Ba2CoO4 (Pnma): calculated and measured properties

Volume: calculated: r²SCAN+U 16.81 Å³/atom; DFT-r2SCAN 16.79 Å³/atom; DFT-HSE06 16.9 Å³/atom | experiment: 16.52 Å³/atom (diffraction)